First-principles data

| formula | symmetry | system | method | result | experimental value |
|---|---|---|---|---|---|
| ordered Ta₀.₅Nb₀.₅P₂ | Cm | Hf_Nb, 1 in 6 | PBE | computed ε(lowest unoccupied) − ε(highest occupied) 0.000 eV | - |
| ordered WS₀.₇₅Se₁.₂₅ | P3m1 | Se_W⁰ (site 1 of 4), 36-atom cell | HSE06 | computed ε(lowest unoccupied) − ε(highest occupied) 0.000 eV; total spin magnetic moment of the cell 0.000 μB; largest atomic spin magnetic moment 0.000 μB | - |
| AlGa₃In₂N₆ | P3m1 | V_N⁰ (site 3 of 6), 48-atom cell | r²SCAN+rVV10 | computed ε(lowest unoccupied) − ε(highest occupied) 0.000 eV | - |
| ordered Zr₀.₂₅Hf₀.₇₅O₂ | P2/m | Cl_O (site 3 of 4), 1 in 16 | PBE | computed ε(lowest unoccupied) − ε(highest occupied) 0.000 eV | - |
| GeSb₂Se₄ | - | 2D slab | PBEsol | computed ε(lowest unoccupied) − ε(highest occupied) 0.000 eV | - |
| MoSTe | P3m1 | N_S (site 4 of 4), 25% N | PBE0 | computed ε(lowest unoccupied) − ε(highest occupied) 0.000 eV | - |
| Mg2Zn3S5 | R3m | In substituting for Mg (site 2 of 2), 1 in 8 | PBE0 | computed ε(lowest unoccupied) − ε(highest occupied) 0.000 eV | - |
| 2H-MoS₂ | - | Fe_Mo, 1 in 8 | LDA | computed ε(lowest unoccupied) − ε(highest occupied) 0.062 eV | - |
| Mg₄AsBr₃Cl₂ | P6̄2m | Cu_Mg (next to 2 As and 3 Br), 25% Cu | r2SCAN | computed ε(lowest unoccupied) − ε(highest occupied) 0.000 eV | - |
| Ga4Te2SeS | P3m1 | Sb substituting for S, 1 in 4 | LDA | computed ε(lowest unoccupied) − ε(highest occupied) 0.000 eV | - |
| ordered CoGe₀.₂₅Si₀.₇₅ | R3 | Ni_Co (next to 6 Co, 1 Ge and 6 Si), 1 in 16 | LDA | computed ε(lowest unoccupied) − ε(highest occupied) 0.000 eV | - |
| In₃P₂As | P3m1 | V_In⁰ (next to 4 P), 24-atom cell | PBE | computed ε(lowest unoccupied) − ε(highest occupied) 0.000 eV | - |
| WSeTe | P63mc | neutral W-on-Te antisite, 24-atom cell | rVV10 | computed ε(lowest unoccupied) − ε(highest occupied) 0.000 eV | - |
| ordered Sn₀.₁Si₀.₉ | Cm | Sn_Si⁰ (site 1 of 9), 30-atom cell | r2SCAN | computed ε(lowest unoccupied) − ε(highest occupied) 0.075 eV | - |
| ordered HgTe₀.₇₅Se₀.₂₅ | P4̄3m | Se_Te⁰, 32-atom cell | PBEsol | computed ε(lowest unoccupied) − ε(highest occupied) 0.000 eV | - |
| TiSTe | - | 2D slab | PBEsol | computed ε(lowest unoccupied) − ε(highest occupied) 0.000 eV | - |
| ordered CoSi₀.₂₅Ge₀.₇₅ | R3 | under -1% of biaxial strain in the (0001) plane ({111} on the underlying cubic axes) | HSE06 | computed ε(lowest unoccupied) − ε(highest occupied) 0.079 eV | - |
| ordered Mg₀.₂₅Zn₀.₇₅O | P3m1 | Al_Zn (site 3 of 6), 16.7% Al | PBE | computed ε(lowest unoccupied) − ε(highest occupied) 0.000 eV; computed widest band gap in the vicinity of the Fermi level 0.237 eV | Mg0.25Zn0.75O (alloy, P63mc): band gap 3.83 eV (film, optical absorption) |
| ordered Mg₀.₅Cd₀.₅Te | P3m1 | Sb_Te (site 4 of 6), 1 in 18 | PBEsol | computed ε(lowest unoccupied) − ε(highest occupied) 0.000 eV | - |
| Mo₃WS₆Se₂ | Cm | V_Mo⁰ (site 1 of 3), 24-atom cell | r²SCAN+D3(BJ) | computed ε(lowest unoccupied) − ε(highest occupied) 0.095 eV | - |
| galena (PbS) | - | Sb_Pb, 1 in 16 | PBEsol | computed ε(lowest unoccupied) − ε(highest occupied) 0.000 eV | - |
| LiMgP | P6̄2m | Te_P (next to 3 Li and 6 Mg), 11.1% Te | r²SCAN+D3(BJ) | computed ε(lowest unoccupied) − ε(highest occupied) 0.000 eV | - |
| ordered Ge₀.₂₅Si₀.₇₅ | Pmm2 | P_Si (site 2 of 3), under +1% of biaxial strain in the (100) plane ({110} on the underlying cubic axes), 1 in 24 | PBEsol | computed ε(lowest unoccupied) − ε(highest occupied) 0.000 eV | - |
| TiSnS₄ | P3̄m1 | In_Ti, 1 in 4 | LDA | computed ε(lowest unoccupied) − ε(highest occupied) 0.000 eV | - |